Calculated properties

Task: estimate the r2SCAN result for SrCaPd (Pnma).
Answer: partial charge on palladium from Bader analysis -2.38 e

Task: estimate the r2SCAN result for Hf4Co2In4Sn (P2/m).
Answer: V/N 19.9 Å³ per atom

Q: What does r2SCAN give for K2Au3 (Immm)?
A: The magnetic moment is 0.00 μB/atom.

Q: What does r²SCAN+rVV10 fit to orders, mean field give for KMn4AsSe3 (Amm2) (transition: Néel)?
A: The T_N^MF (total-energy mapping) is 1585 K.

Q: What does a test of r²SCAN's magnetic order (no splitting calculated) give for CsCoCl3 (P63/mmc)?
A: The average altermagnetic spin splitting (HSE06) is 0.000 eV.

Q: What does r2SCAN give for Mn2Co4BeZn (P4/mmm)?
A: The magnetic moment is 1.29 μB/atom.

Task: estimate the HSE06 result for La2Lu4O9 (C2/m).
Answer: ΔE_f -3.54 eV atom⁻¹

Task: estimate the r2SCAN result for Ba7Ta6S21 (C2/c).
Answer: crystal density 5.40 g/cm^3, energy above the lowest-energy combination of other phases -3 meV per atom and cohesive energy per atom 5.41 eV atom⁻¹

Q: What does r2SCAN give for CaIr4Zn2As2 (I4/mmm)?
A: The bulk modulus is 151 GPa.

Q: What does PBE give for MgAl2S4 (magnesium thioaluminate) (I-4)?
A: The V/N is 22.6 Å³ per atom.
Experimentally, MgAl2S4 (Pnma) has a volume of 19.10 Å³/atom (diffraction).

Q: What does r²SCAN+rVV10 give for MnV2Br6 (Pnn2)?
A: The ΔE_f is -1.21 eV atom⁻¹.

Q: What does r2SCAN give for YbRhAs (P-62m)?
A: The maximum local moment m_max is 0.33 Bohr magnetons, the saturation magnetization is 0.00 T, the magnitude of the spin polarisation of the Fermi-level density of states is 0.0 % and the E(lowest non-FM order) − E(FM) is -1.8 meV per magnetic atom.

Task: estimate the LDA against the same mixture result for Na5ScO2F4 (P-3m1) (compare: mixture).
Answer: ΔE_LDA vs. competing-phase mixture 2 meV per atom

Q: What does HSE06 give for ilmenite sodium bismuthate(V) (R-3)?
A: The calculated lowest direct bandgap is 2.73 eV and the calculated band gap with SOC is 2.67 eV.
As measured, it has a band gap of 2.6 eV.

Q: What does r2SCAN give for Mn4Ni3CuSb4 (P-43m)?
A: The magnetic moment is 1.42 μB/atom.

Q: What does r2SCAN give for L21 Pd2HfIn?
A: The V/N is 17.5 Å³ per atom.

Task: estimate the PBE result for GdCu2Si2 (I4/mmm).
Answer: ΔE_f -0.60 eV atom⁻¹

Task: estimate the r²SCAN+U result for CoO2 (cobalt(IV) oxide) (I-42d).
Answer: V/N 19.1 Å³ per atom
Experiment gives CoO2 (Cm) a volume of 10.12 Å³/atom (diffraction).

Task: estimate the r²SCAN+U result for Ba3Ni2O4(PO4)2 (C2/m).
Answer: crystal density 4.92 g/cm^3, energy above the lowest-energy combination of other phases 50 meV per atom and DOS at the Fermi level 0.38 per eV per atom

Task: estimate the r2SCAN result for ordered K0.5Na0.5NiF3 (Pmn21).
Answer: crystal density 4.00 g/cm^3, energy above the lowest-energy combination of other phases 24 meV per atom and cohesive energy per atom 4.24 eV atom⁻¹

Q: What does r²SCAN+rVV10 give for CsLa2CuS4 (Cmcm)?
A: The magnetic moment is 0.00 μB/atom.

Task: estimate the r2SCAN result for Zn2C (Pn-3m).
Answer: magnetic moment 0.00 μB/atom

Task: estimate the r2SCAN result for Ta2Be2C3 (P63/mmc).
Answer: ΔE_f -0.36 eV atom⁻¹

Task: estimate the r2SCAN result for Sc3Sn (Pm-3n) (remark: the magnetic order is undecided).
Answer: maximum local moment m_max 0.20 Bohr magnetons, saturation magnetization 0.12 T, magnitude of the spin polarisation of the Fermi-level density of states 26 % and E(lowest non-FM order) − E(FM) 4 meV per magnetic atom